DFT results

Formula & Symmetry & Case & lab value & Method & Compression modulus [GPa] \\
\hline
Li$_2$CuTeS$_3$I & Cm & - & - & PET-MAD-S 1.6 (machine-learned potential) & 29 \\
WSnS4 & Imma & - & - & PBEsol & 33 \\
MgZn$_4$O$_5$ & I$\bar{4}$m2 & - & - & SevenNet-0 (machine-learned potential) & 126 \\
rock-salt LaP & Fm$\bar{3}$m & - & bulk modulus 67 GPa & PBEsol & 78 \\
SrZrN2 & R-3m & - & - & PBEsol & 163 \\
CuGaO$_2$ & P3m1 & - & CuGaO2 (delafossite, R-3m): bulk modulus 202 GPa (powder) & SevenNet-0 (machine-learned potential) & 112 \\
Pd$_2$Si & Fm$\bar{3}$m & - & - & SevenNet-0 (machine-learned potential) & 164 \\
InGaAs$_2$ & P$\bar{4}$m2 & cell parameters taken from InGaP$_2$ & - & MACE-MPA-0 (machine-learned potential) & 91 \\